First-principles data

Calculations on SrPd₂ZnAl (space group I4̄m2, tetragonal) with TM yield a V/N of 20 Å³/atom.

Calculations on Y₈AsP₃Sb₄ (space group I4/mmm, tetragonal) with DFT-r2SCAN yield a V/N of 27 Å³/atom.

Calculations on In₃GaTeSe₃ (space group Pm, monoclinic) (Pm ordered phase, 33% dissimilar pairs) with rev-vdW-DF2 yield a V/N of 30 Å³/atom.

Calculations on Cd4Zn2S3Te3 (space group Cm) (-0.5% biaxial strain in the (001) plane) with DFT-HSE06 yield a V/N of 28 Å³/atom.

With SevenNet-0 (machine-learned potential), we obtain for MoPd₂ (space group Immm, orthorhombic) a V/N of 15 Å³/atom.

With BEEF-vdW, we obtain for Rb3TaTe4 (space group I-43m) a V/N of 46 Å³/atom.

Calculations on CdS (cadmium(II) sulfide) (space group R3m, rhombohedral) (uniaxial strain ∥ [11̄00]: +1.5%) with DFT-r2SCAN yield a V/N of 26 Å³/atom. In experiments on unstrained CdS (F-43m), the volume is 24.81 Å³/atom (diffraction).

With DFT-PBEsol, we obtain for L21 TiFe₂Ga a V/N of 12 Å³/atom. Experiment gives TiFe2Ga (Fm-3m) a volume of 12.54 Å³/atom (diffraction).

With rev-vdW-DF2, we obtain for InGeS₃ (space group P3̄1m, trigonal) a V/N of 23 Å³/atom.

With DFT-PBEsol, we obtain for orthorhombic barium disilicide (space group Pnma, orthorhombic) (-0.75% (010) biaxial strain) a V/N of 28 Å³/atom. In experiments on unstrained BaSi2 (Pnma), the volume is 29.03 Å³/atom (diffraction).

With DFT-r2SCAN, we obtain for LaCoGa6 (space group P4/mmm) a V/N of 18 Å³/atom.

With rVV10, we obtain for C6H10N2O4 (space group Ibam) (at 2 GPa) a V/N of 8 Å³/atom. As measured, C6H10N2O4 (Ibam) at ambient pressure has a volume of 8.17 Å³/atom (293 K, diffraction).

Calculations on K2Sn2O5 (space group C2/m) with TPSS yield a V/N of 19 Å³/atom.

Calculations on AgAuGa2Se4 (space group Fmm2) with PET-MAD-S 1.6 (machine-learned potential) yield a V/N of 25 Å³/atom.

Calculations on Ru₂Ni₃PtAl₆ (space group P4/mmm, tetragonal) with DFT-PBEsol yield a V/N of 13 Å³/atom.

With DFT-PBEsol, we obtain for MgCo₂BiO₆ (space group R3, rhombohedral) (P = 8 GPa) a V/N of 10 Å³/atom.